Computed values

## MgCd2ZnO4 [P3m1], +2.4% biaxial strain in the (10-10) plane
PBEsol results
volume: 14 Å³ per atom

## Bi2CdO4 [I4/mmm], at 4 GPa
LDA results
density of states within about 0.2 eV of the Fermi level: 0.068 states/eV per atom

## Ba2BiTaO6 [R-3], -1% biaxial strain in the (0001) plane
PBEsol results
theoretical smallest direct gap: 2.559 eV
expt.: Ba2BiTaO6 (R-3): band gap = 3.2 eV (film, 40 nm, optical absorption)

## CaRuO2Te [P4/mmm]
PBE results
remark: doubtful
spin polarisation near the Fermi level: 20.11 %
largest spin moment on one atom: 0.356 μB

## SnSi4C5 [R3m]
PBE results
theoretical smallest direct gap: 2.583 eV

## ZrNiGe2 [Pmn21]
PBE results
volume: 17 Å³ per atom

## HfSn2SiO8 [Cmmm], +3% biaxial strain in the (001) plane
MACE-MPA-0 (machine-learned potential) results
energy relative to the unstrained cell: 18.85 meV/atom
mean in-plane stress, positive in tension: 8.289 GPa

## Ba2BiNbO6 [Amm2]
r²SCAN+rVV10 results
volume: 17 Å³ per atom

## Zr3NbTi4Si8 [Pmm2], +0.8% biaxial strain in the (001) plane
PBE results
volume: 16 Å³ per atom

## LiNb2O4 [Fd-3m]
LDA results
theoretical band gap: 0.0 eV

## InGa2Al3N6 [Cm]
PBEsol results
volume: 12 Å³ per atom

## TaWS2Te2 [P-6m2]
rev-vdW-DF2 results
density of states within about 0.2 eV of the Fermi level: 0.613 states/eV per atom

## alpha-ZrNCl [Pmmn]
rVV10 results
remark: doubtful
hole mass (harmonic mean over directions): 0.701 m_e

## Zr4NbN5 [I4/mmm]
LDA results
density of states within about 0.2 eV of the Fermi level: 0.347 states/eV per atom

## Ca3VSe4 [Pm-3m]
r2SCAN results
bulk modulus: 56 GPa

## TaVN2 [P-6]
revTPSS results
density of states within about 0.4 eV of the Fermi level: 0.221 states/eV per atom